Cd<sub>2</sub>SbI (I-42d) by r²SCAN+rVV10 -> net spin moment 0.00 μB/atom
ErNbN<sub>2</sub> (P6<sub>3</sub>/mmc) by r2SCAN -> G 179 GPa, elastic modulus 435 GPa
Mg<sub>6</sub>GaSn<sub>2</sub> (Immm) by OFR2 -> net spin moment 0.00 μB/atom
AgF2 (Pbcn), (110) surface by the study of adsorption in HSE06+D4 (starting from r²SCAN+rVV10's structures) -> ΔE<sub>ads</sub>(CO) at the HSE06-D4 level -0.20 eV
gamma-brass (Cu<sub>5</sub>Zn<sub>8</sub>) by r²SCAN+rVV10 -> ΔE<sub>f</sub> -0.13 eV atom⁻¹ [measured: formation enthalpy = -158 kJ/mol (298 K)]
NdIr<sub>2</sub>Ge<sub>2</sub> (P4/nmm) by r2SCAN -> mean atomic volume 18.3 Å3/atom
LiMg6ScO8 (P4/mmm), (001) surface by r2SCAN -> E<sub>surf</sub> 0.96 J m⁻²
xenotime holmium(III) phosphate by HSE06 -> mean atomic volume 11.8 Å3/atom [measured: volume = 11.86 Å³/atom (diffraction)]
K<sub>2</sub>NpO<sub>4</sub> (I4/mmm) by r2SCAN -> ρ 5.17 g cm⁻³, energy relative to competing phases -76 meV atom⁻¹, E<sub>coh</sub> 5.21 eV atom⁻¹
La<sub>2</sub>Pt<sub>3</sub>Ge (R-3m) by r2SCAN -> net spin moment 0.00 μB/atom
Mg<sub>6</sub>Ni(-1 1 3) surface (P-1), without spin polarization by r2SCAN -> work function φ 3.87 eV
MgZr<sub>6</sub>Pb (P-6m2) by r2SCAN -> ρ 7.11 g cm⁻³, E<sub>coh</sub> 4.94 eV atom⁻¹, N(E<sub>F</sub>) 0.45 per eV per atom
AgIn<sub>3</sub>As<sub>2</sub>Se<sub>2</sub> (P-4m2) by HSE06 -> hole Fermi surface complexity factor (HSE06) 0.6, m<sub>h</sub>* in the lightest direction (HSE06) 0.53 m0, largest eigenvalue of the HSE06 hole effective mass tensor 0.87 m0, HSE06 minimum direct VB1–VB2 splitting near the VBM 0.08 eV, assured HSE06 complexity factor for holes 0.6, assured hole DOS mass m<sub>dh</sub> calculated with the HSE06 hybrid functional 0.45 m0
double perovskite Sr<sub>2</sub>LaBiO<sub>6</sub> by a learned potential, on slabs that it relaxed and DFT didn't -> weighted surface energy ⟨γ⟩ from the Wulff construction (slabs optimised with an ML potential, not with DFT) 1.11 J m⁻², surface area share of the dominant form in the equilibrium morphology (slabs relaxed by ML potential, not DFT) 27 %, equilibrium crystal shape (ECS) flatness (slabs relaxed by ML potential, not DFT) 1.04, elongation of the Wulff polyhedron based on surface slabs relaxed by a machine-learned force field instead of DFT 1.02, Wulff particle sphericity Ψ (surface slabs relaxed by a machine-learning force field, not DFT) 0.94
SmNi2Sb2 (P4/nmm) by r2SCAN -> ρ 8.70 g cm⁻³, energy relative to competing phases 27 meV atom⁻¹, N(E<sub>F</sub>) 0.40 per eV per atom
Ta2Nb2Pd (I4/mmm), (001) surface by r2SCAN -> E<sub>surf</sub> 1.94 J m⁻²
spinel ZnIn2O4 (Fd-3m) by r2SCAN -> ρ 6.71 g cm⁻³, energy relative to competing phases 33 meV atom⁻¹, E<sub>coh</sub> 4.28 eV atom⁻¹
U<sub>2</sub>Au<sub>3</sub>Ga (C2/c) by r2SCAN -> net spin moment 0.00 μB/atom
CuPt<sub>2</sub>Se<sub>4</sub> (P2/m), neutral Se vacancy (V<sub>Se</sub>) by r²SCAN+rVV10 -> vacancy-induced Δμ<sub>tot</sub> 0.00 μ_B
SnSe2 (I-42d) by r²SCAN+rVV10 -> K<sub>0</sub> 19 GPa
LiAlTeSe (Cc) by HSE06+D3 -> net spin moment 0.00 μB/atom
TeSe (P1), Pd in an interstitial position (Pd<sub>i</sub>) by the study of a defect (r²SCAN+rVV10, against HSE06's band edges) -> defect formation enthalpy at mid-gap E<sub>F</sub> under the growth conditions most favourable to the defect 1.36 eV, energy to form the interstitial from its elemental reservoir at a mid-gap Fermi level 0.36 eV
Zr<sub>10</sub>In<sub>3</sub>Sb<sub>3</sub> (Fmm2) by r2SCAN -> K<sub>0</sub> 112 GPa
Ti<sub>7</sub>RuV<sub>16</sub>O<sub>32</sub> (I-42m) by r²SCAN+U -> G 62 GPa, elastic modulus 168 GPa